NiNa₂Te₂ (No. 36) | r²SCAN | mean atomic volume: 26.2 A^3/atom
BaPo₂ (No. 136) | r²SCAN | mean atomic volume: 52.0 A^3/atom
WZr₂C₂P (No. 156) | r²SCAN | mean atomic volume: 13.8 A^3/atom
Sc2TcAg2 (P4/mmm) | r²SCAN | mean atomic volume: 18.0 A^3/atom
BiAuCaKRb (No. 129) | r²SCAN | mean atomic volume: 42.6 A^3/atom
ScCdLiO₃ (No. 44) | HSE | mean atomic volume: 11.4 A^3/atom
NaSb(CO3)2 (R-3) | r²SCAN | mean atomic volume: 12.1 A^3/atom
FeAgLi₂F₆ (No. 146) | r²SCAN+U | mean atomic volume: 11.5 A^3/atom
In₂TeSeCl₂ (No. 8) | optB86b-vdW | mean atomic volume: 31.0 A^3/atom
ordered PbTe₀.₅Se₀.₅ (No. 166) | HSE06+D3 | mean atomic volume: 30.2 A^3/atom
KCuS (P63/mmc) | r²SCAN+rVV10 | mean atomic volume: 21.1 A^3/atom
CuCsBr₄ (No. 140) | r²SCAN+rVV10 | mean atomic volume: 36.6 A^3/atom
ZnCsAs (No. 63) | r²SCAN+rVV10 | mean atomic volume: 35.9 A^3/atom
WTlSbO₆ (No. 46) | r²SCAN | mean atomic volume: 15.2 A^3/atom
Sn3SeS2 (P21/c) | r²SCAN | mean atomic volume: 26.6 A^3/atom
Re2Cu8Al5 (P-3m1) | r²SCAN+rVV10 | mean atomic volume: 12.8 A^3/atom
VCs₂OF₅ (No. 44) | r²SCAN+rVV10 | mean atomic volume: 23.9 A^3/atom
BiTl (No. 221) | r²SCAN+rVV10 | mean atomic volume: 30.2 A^3/atom
Zn2NF (P41212) | r²SCAN+rVV10 | mean atomic volume: 13.7 A^3/atom
ordered PdIn₀.₅Al₀.₅ (No. 123) | r²SCAN | mean atomic volume: 15.8 A^3/atom
Ru₂RbP₂ (No. 139) | r²SCAN+rVV10 | mean atomic volume: 20.9 A^3/atom
RbCO₂N₆ (No. 2) | r²SCAN+rVV10 | mean atomic volume: 13.5 A^3/atom; vs experiment: volume = 13.90 Å³/atom (173 K, diffraction)
AgTi3S6 (R-3) | r²SCAN+rVV10 | mean atomic volume: 19.1 A^3/atom
AuKPo₂ (No. 127) | r²SCAN+rVV10 | mean atomic volume: 34.5 A^3/atom